Calculated properties

Task: estimate the PBE result for potassium chloride.
Answer: unit-cell edge length a 6.383 Å
In the lab, KCl (Fm-3m) shows a = 6.29 Å (298 K).

Task: estimate the PBE+D3(BJ) result for Bi substituting for Se in HfZrS3Se in P3m1 (1 in 4).
Answer: unit-cell edge length a 3.616 Å, length of lattice vector c 11.91 Å, average bond length at the dopant site (3 nearest neighbors) 3.061 Å and per-atom volume change ΔV/V$_0$ 0.771 %

Task: estimate the PBEsol result for Pb$_{In}$ (site 2 of 2) in ordered In$_{0.75}$Ga$_{0.25}$P in Pmm2 (under +1.5% of biaxial strain in the (001) plane, 1 in 12).
Answer: unit-cell edge length a 4.134 Å, cell parameter along the b axis 8.286 Å, length of lattice vector c 5.728 Å, average bond length at the dopant site (4 nearest neighbors) 2.695 Å and per-atom volume change ΔV/V$_0$ 0.901 %

Q: What does PBE give for Hf$_{W}$ in WMoGe$_2$Si$_2$ in Amm2 (16.7% Hf)?
A: The unit-cell edge length a is 4.660 Å, the cell parameter along the b axis is 4.666 Å, the length of lattice vector c is 8.121 Å, the average bond length at the dopant site (10 nearest neighbors) is 2.731 Å and the per-atom volume change ΔV/V$_0$ is 1.438 %.

Task: estimate the r2SCAN result for silicon-III.
Answer: unit-cell edge length a 6.643 Å
When it is measured, a = 6.636 Å (Si-III (BC8), metastable, recovered to ambient pressure).

Q: What does PBE+D3(BJ) give for TaMo3S5Se3 in Pm?
A: The unit-cell edge length a is 5.606 Å, the cell parameter along the b axis is 3.237 Å, the length of lattice vector c is 12.24 Å and the cell angle beta (conventional cell) is 90.52 deg.

Q: What does r2SCAN give for In$_6$PAs$_5$ in P3m1?
A: The unit-cell edge length a is 4.296 Å and the length of lattice vector c is 21.03 Å.

Q: What does PBEsol give for germanium in P6$_3$/mmc (remark: doubtful: the k-mesh, or the interpolation on it, may be too coarse)?
A: The unit-cell edge length a is 2.977 Å and the length of lattice vector c is 9.622 Å.

Task: estimate the r2SCAN result for Pb$_{Al}$ in W$_2$AlGaB$_2$ in C2 (1 in 5).
Answer: unit-cell edge length a 3.241 Å, cell parameter along the b axis 13.97 Å, length of lattice vector c 3.149 Å, mean dopant–nearest-neighbour distance 2.551 Å and per-atom volume change ΔV/V$_0$ 3.007 %

Q: What does PBE give for lutetium disilicide in P6/mmm?
A: The unit-cell edge length a is 4.085 Å and the length of lattice vector c is 3.782 Å.
In the lab, LuSi2 (P6/mmm) shows a = 3.74 Å (hexagonal).

Q: What does PBE+D3(BJ) give for Hg$_{In}$ (site 1 of 3) in In$_3$GaTe$_2$Se$_2$ in P3m1 (8.33% Hg)?
A: The unit-cell edge length a is 4.116 Å, the length of lattice vector c is 16.70 Å, the average bond length at the dopant site (4 nearest neighbors) is 2.784 Å and the per-atom volume change ΔV/V$_0$ is -0.776 %.

Q: What does r2SCAN give for a two-dimensional structure of SnGeSSe$_3$?
A: The unit-cell edge length a is 3.681 Å, the cell parameter along the b axis is 6.378 Å and the z$_{max}$ − z$_{min}$ of the atomic positions is 3.131 Å.

Task: estimate the PBEsol result for Sn substituting for As in Li2BiAsO6 in R3 (1 in 4).
Answer: unit-cell edge length a 5.243 Å, length of lattice vector c 14.25 Å, average bond length at the dopant site (6 nearest neighbors) 2.082 Å and per-atom volume change ΔV/V$_0$ 2.858 %

Task: estimate the PBE result for a (100) film of In6Al (about 12 Å thick).
Answer: unit-cell edge length a 3.331 Å, cell parameter along the b axis 9.404 Å, mean NN distance 3.132 Å and z$_{max}$ − z$_{min}$ of the atomic positions 9.761 Å

Task: estimate the PBE result for HfZrCN in Pmn21.
Answer: unit-cell edge length a 3.221 Å, cell parameter along the b axis 5.535 Å, length of lattice vector c 5.572 Å, density 9.888 g/cm^3, mean NN distance 2.296 Å and shortest nearest-neighbor distance 2.287 Å

Q: What does r2SCAN give for D019 ZrNi$_3$ in P6$_3$/mmc?
A: The unit-cell edge length a is 5.265 Å and the length of lattice vector c is 4.272 Å.
In experiments on it, a = 5.327, c = 4.321 Å (Ni3Sn type, powder, X-ray diffraction).

Q: What does PBE give for ScCuSi in P-62m?
A: The unit-cell edge length a is 6.425 Å and the length of lattice vector c is 3.949 Å.
Experimentally, it has a = 6.426, c = 3.922 Å (Fe2P type, X-ray powder diffraction).

Task: estimate the PBEsol result for Sn substituting for As (site 2 of 4) in GaAl5As6 in Pmm2 (1 in 12).
Answer: unit-cell edge length a 4.011 Å, cell parameter along the b axis 12.08 Å, length of lattice vector c 5.794 Å, average bond length at the dopant site (4 nearest neighbors) 2.607 Å and per-atom volume change ΔV/V$_0$ 2.242 %

Task: estimate the PBE result for O$_{N}$ (site 2 of 4) in α-silicon nitride (1 in 16).
Answer: unit-cell edge length a 7.905 Å, length of lattice vector c 5.660 Å, average bond length at the dopant site (3 nearest neighbors) 1.840 Å and per-atom volume change ΔV/V$_0$ 1.492 %

Q: What does PBEsol give for As substituting for S (next to 1 Nb and 2 Ta) in a sheet of Ta3NbS8 (1 in 24)?
A: The unit-cell edge length a is 6.597 Å, the z$_{max}$ − z$_{min}$ of the atomic positions is 3.472 Å, the average bond length at the dopant site (3 nearest neighbors) is 2.652 Å and the areal strain based on area per atom is -0.320 %.

Q: What does PBE give for Ge$_{B}$ in calcite-type aluminum orthoborate (1 in 8)?
A: The unit-cell edge length a is 4.569 Å, the length of lattice vector c is 14.01 Å, the average bond length at the dopant site (3 nearest neighbors) is 1.799 Å and the per-atom volume change ΔV/V$_0$ is 3.595 %.

Task: estimate the PBEsol result for Si2CGe in P3m1.
Answer: unit-cell edge length a 3.439 Å and length of lattice vector c 11.76 Å

Q: What does PBEsol give for cubic gallium nitride?
A: The unit-cell edge length a is 4.496 Å, the density is 6.118 g/cm^3, the mean NN distance is 1.947 Å and the mean nearest-neighbour (NN) distance of nitrogen for a coordination number of 4 is 1.947 Å.
Experimentally, it has a = 4.53 Å (zincblende) and a density of 6.095 g/cm³ (zincblende).

Task: estimate the PBE result for HfTi$_2$N$_3$ in P$\bar{3}$m1.
Answer: unit-cell edge length a 3.092 Å and length of lattice vector c 7.492 Å